{"compound": "CaH4SeO6", "space_group": "C2/c", "method": "r2SCAN", "heat of formation [eV atom⁻¹]": -1.45, "measured": "formation enthalpy = -407.9 kcal/mol, or -1.474 eV/atom (298 K)"}
{"compound": "Li3In2", "space_group": "R-3m", "method": "PET-OMat-S (machine-learned potential)", "heat of formation [eV atom⁻¹]": -0.32, "measured": "formation enthalpy = -130.5 kJ/mol (298 K, solution calorimetry in liquid tin)"}
{"compound": "TaRuSi", "space_group": "P21/m", "method": "r2SCAN", "heat of formation [eV atom⁻¹]": -0.68}
{"compound": "Cs5CuSb2", "space_group": "R-3m", "method": "r2SCAN+rVV10", "heat of formation [eV atom⁻¹]": -0.52}
{"compound": "Hf2Ti4BiSb", "space_group": "P-1", "method": "PBEsol", "heat of formation [eV atom⁻¹]": -0.31}
{"compound": "Li2CaBr4", "space_group": "C2/m", "method": "PBEsol", "heat of formation [eV atom⁻¹]": -1.88}
{"compound": "YTlGeBr6", "space_group": "P312", "method": "LDA", "remark": "doubtful: it includes the strain energy of another functional's geometry", "heat of formation [eV atom⁻¹]": -1.49}
{"compound": "PtAuAl2", "space_group": "P21/c", "method": "r2SCAN+SOC", "remark": "doubtful: it includes the strain energy of another functional's geometry", "heat of formation [eV atom⁻¹]": -0.74}
{"compound": "Pd4Ni4Sn3Ge", "space_group": "Cm", "method": "HSE06", "remark": "doubtful: it relaxed to a cell whose proportions differ from the given one's by over 8%", "heat of formation [eV atom⁻¹]": -0.46}
{"compound": "Sn2SiSe4", "space_group": "Cm", "method": "PBEsol", "heat of formation [eV atom⁻¹]": -0.36}
{"compound": "Cu2HgGeS3Te", "space_group": "Cm", "method": "PET-MAD-S 1.6 (machine-learned potential)", "heat of formation [eV atom⁻¹]": -0.31}
{"compound": "Co2PdNi2", "space_group": "I4/mmm", "method": "r2SCAN", "heat of formation [eV atom⁻¹]": 0.04}